DFT results

We ran DFT-PBEsol on TiV2C2 (Immm, no. 71) and found that its atomic volume is 11 Å^3/atom.
We ran SevenNet-l3i5 (machine-learned potential) on ScNb2O6 (P21/c) and found that its atomic volume is 12 Å^3/atom.
When Rh8Sn (I4/mmm, no. 139) is calculated with DFT-PBEsol, the atomic volume is 14 Å^3/atom.
When NbMoW5 (Cm, no. 8) is calculated with DFT-PBEsol, the atomic volume is 16 Å^3/atom.
We ran SevenNet-0 (machine-learned potential) on ScNiAlN (P4/nmm, no. 129) (remark: doubtful: it relaxed to a cell whose proportions differ from the given one's by over 8%) and found that its atomic volume is 13 Å^3/atom.
When CdSn3Te4 (P4/mmm) is calculated with DFT-r2SCAN, the atomic volume is 31 Å^3/atom.
In experiments on CdO (Fm-3m), the volume is 12.94 Å³/atom (diffraction). When CdO (P6_3/m, no. 176) is calculated with MACE-MPA-0 (machine-learned potential), the atomic volume is 21 Å^3/atom.
When NbWSi2C4 (P3m1, no. 156) is calculated with DFT-r2SCAN, the atomic volume is 12 Å^3/atom.
When Nb4Ru4CN3 (I4mm, no. 107) is calculated with DFT-PBEsol, the atomic volume is 12 Å^3/atom.
We ran DFT-PBEsol on Sc4InSnC2 (P-6m2, no. 187) and found that its atomic volume is 18 Å^3/atom.
When CoNiB2 (C2/m, no. 12) is calculated with PET-OMat-S (machine-learned potential), the atomic volume is 8 Å^3/atom.
Measurements on LaCo2As2 (I4/mmm) find a volume of 17.21 Å³/atom (298 K, diffraction). When LaCo2As2 (I4/mmm, no. 139) is calculated with DFT-PBEsol, the atomic volume is 17 Å^3/atom.
We ran SevenNet-0 (machine-learned potential) on NiPdAuZn3 (I4/mmm, no. 139) (remark: doubtful: it relaxed to a cell whose proportions differ from the given one's by over 8%) and found that its atomic volume is 14 Å^3/atom.
When Zr6AlCrO2 (Amm2, no. 38) is calculated with HSE12s, the atomic volume is 17 Å^3/atom.
When Pt4NiAg (P4/mmm, no. 123) is calculated with DFT-PBEsol, the atomic volume is 15 Å^3/atom.
Experimentally, TiSnSb (Fddd) has a volume of 21.56 Å³/atom (diffraction). When TiSnSb (Fddd) is calculated with PET-OMAD-S (machine-learned potential), the atomic volume is 21 Å^3/atom.